DFT results

According to LAK, NiCuIn4 (P4/mmm) has a N(E) within ~0.2 eV of EF of 0.365 states/eV per atom.
At the DFT-r2SCAN level, calcium wolframate (P2/c) shows a formation enthalpy of -2.8 eV per atom. Measurements on CaWO4 (tetragonal, I41/a) find a formation enthalpy of -1641 kJ/mol, or -2.835 eV/atom.
According to DFT-PBEsol, ordered MoGe0.4Si0.6 (P4/mmm) has a V/N of 14 A^3/atom.
At the DFT-HSE06 level, KGeBi (R3m) (cell parameters taken from KGeSb) shows a calculated band gap of 0.4 eV.
At the DFT-HSE06 level, W2AlC (P6_3/mmc) (under biaxial strain of -1.5% in the (10-10) plane) shows a calculated band gap of 0.0 eV.
According to DD-r²SCANH, cubic potassium metatantalate (uniaxial ε_[111] = +2%, ε⊥ = 0) has a calculated Eg^dir of 4.731 eV. In experiments on unstrained KTaO3 (Pm-3m), the smallest direct gap is 4.15 eV (295 K, spectroscopic ellipsometry).
According to DFT (LDA), Cu2MnI4 (I-42m) (cell parameters taken from Cu2CoI4) has a calculated band gap of 1.3 eV.
At the DFT (LDA) level, Zr4N3O (Cmmm) shows a V/N of 12 A^3/atom.
According to DFT-r2SCAN, K2TaSCl5 (I4mm) (remark: without LO-TO splitting) has a top zone-centre optical mode of 476 cm-1.
According to DFT-r2SCAN, Rb2LuGaBrCl5 (P1) has a CBM effective mass of 0.74 m_e.
According to DFT-PBEsol, YPd3P (I4mm) has a B0 of 152 GPa.
According to DFT-PBEsol, AlSc2Zr (P4/mmm) has a bulk resistivity × MFP, directional mean of 12.81 10⁻¹⁶ Ω m², a ρλ perpendicular to the c-axis of 11.36 10⁻¹⁶ Ω m², a bulk resistivity × MFP, c direction of 17.20 10⁻¹⁶ Ω m², a polycrystalline Poisson's ratio ν (Hill average) of 0.255, a longitudinal wave speed cL in a polycrystal of 5.796 km/s and a transverse acoustic velocity vT in polycrystalline form of 3.326 km/s.